Q: What does hybrid DFT (HSE06) give for monoclinic Mn6S3SeTe2 (Cm) (with the lattice vectors of Zn6S3SeTe2) (remark: doubtful: the cells may differ in a second way, such as a distortion that only some of them made, so their differences needn't come from the stated change)?
A: The theoretical VBM–CBM gap is 0.0 eV.

Q: What does hybrid DFT (HSE06) give for tetragonal PrScSb (I4/mmm)?
A: The theoretical VBM–CBM gap is 0.0 eV.

Q: What does hybrid DFT (HSE06) give for monoclinic Ca6As3P (Cm) (with the lattice vectors of Sr6As3P)?
A: The theoretical VBM–CBM gap is 1.3 eV.

Q: What does hybrid DFT (HSE06) give for Ag8Li (P-3m1)?
A: The theoretical VBM–CBM gap is 0.0 eV.

Task: estimate the HSEsol result for triclinic C14H14N4O4 (P-1).
Answer: theoretical VBM–CBM gap 3.1 eV

Task: estimate the TASK result for trigonal Cd2Zn2Se3Te (P3m1).
Answer: theoretical VBM–CBM gap 1.2 eV

Q: What does DFT (r2SCAN) give for tetragonal BaZrN2 (P4/nmm) (uniaxially strained by +1.5% along [001])?
A: The theoretical VBM–CBM gap is 1.5 eV.
In the lab, unstrained BaZrN2 (P4/nmm) shows a band gap of 1.97 eV (polycrystal, optical absorption edge).

Q: What does HSE12s give for tetragonal Zr2TiMg3 (P4/mmm)?
A: The theoretical VBM–CBM gap is 0.0 eV.

Task: estimate the rev-vdW-DF2 result for Hf4ZrS9Te (P3m1) (+1% biaxial strain in the (0001) plane, other dimensions held).
Answer: theoretical VBM–CBM gap 0.0 eV

Task: estimate the DFT-LDA result for rhombohedral SrAl2TiO6 (R32) (with the lattice vectors of SrAl2ZrO6).
Answer: theoretical VBM–CBM gap 1.9 eV

Q: What does rev-vdW-DF2 give for monoclinic Mg2Ta2O7 (C2/m)?
A: The theoretical VBM–CBM gap is 3.9 eV.

Q: What does hybrid DFT (HSE06) give for Na3Tl3Ga2N6 (P-6)?
A: The theoretical VBM–CBM gap is 0.0 eV.